DFT results

Zr3TiCu2 in Fd-3m by DFT (r2SCAN) → mass density 6.86 g/cc, energy relative to competing phases 43 meV atom⁻¹, cohesive energy (E_coh) 5.01 eV atom⁻¹, density of states at the Fermi level 0.81 per eV per atom
BCu₁₆In₇O₃₂ in C2 by r2SCAN+U → elastic shear modulus 56 GPa, elastic modulus 150 GPa
Cl₇K₃Mg₂ in I4/mmm by r2SCAN+rVV10 → depth of the in-gap state of the self-trapped hole 2.84 eV, energy gain upon hole self-trapping 0.93 eV, energy barrier for small-polaron hopping of holes 0.269 eV
BiCuP2Te6 in R-3 by DFT (r2SCAN) → ε_elec from r2SCAN 15.30
CGa₃Zr₅ in P6₃/mcm, pH: 7 by a Pourbaix diagram (r2SCAN, with tabulated energies of ions and oxides) → ΔG_pbx (pH 7, 1.23 V) 7.49 eV atom⁻¹, proportion of atoms other than O and H forming aqueous or gaseous species at 1.23 V and pH 7 11 %, V(O-containing solid products)/V(parent) at pH 7, E = 1.23 V 1.6
B₂Pt₁₃ in P-1 by DFT (LDA) → atomic volume 15 A^3/atom
Ba₃Ho₄O₉ in R32 by hybrid DFT (HSE06) (remark: 4f levels left out) → calculated minimum direct band gap 4.74 eV
ullmannite-type BiIrSe by r2SCAN+rVV10 → magnetic moment 0.0 μB per atom